1. Ru7Ni3 (Amm2), (100) plane strained biaxially by +1.6%, remaining dimensions unchanged: PBE calculated band gap 0.00 eV
2. Al2Se3 (R3): PBE+D4 mean electron mass 0.18 electron masses
3. Hf3SnO8 (Pmm2): r2SCAN calculated band gap 3.16 eV
4. ZrTaNb4N6 (C2/m): PET-OMat-S (machine-learned potential) bulk modulus 276 GPa
5. L12 Ni3Fe, (110) plane strained biaxially by +2.4%, remaining dimensions unchanged: PBEsol density of states within about 0.2 eV of the Fermi level 0.767 states/eV per atom, spin polarisation near the Fermi level -60.26 %, largest spin moment on one atom 2.888 μB, energy relative to the unstrained cell 18.48 meV/atom, mean in-plane stress, positive in tension 11.18 GPa [experiment: unstrained Ni3Fe (Cu3Au type, Pm-3m): ordered moment 2.99 μB (for Fe, ordered state)]
6. ScYAl2O6 (R32): SCAN hole mass (harmonic mean over directions) 0.949 m_e
7. KMoS2 (P-1), +1% axial strain in the [100] direction: PBE (remark: doubtful) hole mass (harmonic mean over directions) 2.624 m_e
8. Rb2CuCl4 (Cmce), (001) plane strained biaxially by +2%, remaining dimensions unchanged: vdW-DF-cx largest spin moment on one atom 0.450 μB
9. Mg2SiO4 (P-3m1), (10-10) biaxial strain, ε = -3%: PBEsol volume 10.2 Å³ per atom [experiment: unstrained Mg2SiO4 (Pnma): volume 10.34 Å³/atom (diffraction)]
10. Na2AgBi3S6 (C2/m), (001) biaxial strain, ε = +0.5%: PBE hole mass (harmonic mean over directions) 0.512 m_e, energy relative to the unstrained cell 0.312 meV/atom, mean in-plane stress, positive in tension 0.411 GPa
11. ZrS (P4/nmm): PBEsol density of states within about 0.2 eV of the Fermi level 0.586 states/eV per atom, mean Fermi velocity 5.777 10⁵ m/s
12. WMoN2 (P-3m1): MACE-MPA-0 (machine-learned potential) (remark: without LO-TO splitting) top optical phonon 633 cm⁻¹
13. Al2BN3 (P3m1), at a pressure of 2 GPa: PBEsol (remark: doubtful) mean electron mass 0.67 electron masses
14. TaVC (P3m1): r2SCAN lattice constant a 3.014 Å, lattice constant c 4.727 Å, density 10.89 g/cm³, mean distance to the nearest neighbour 2.092 Å
15. Fe2MnNi5 (Pmmm): PBE volume 11.5 Å³ per atom
16. La2SiGe (Pmn21): PBE density of states within about 0.2 eV of the Fermi level 0.793 states/eV per atom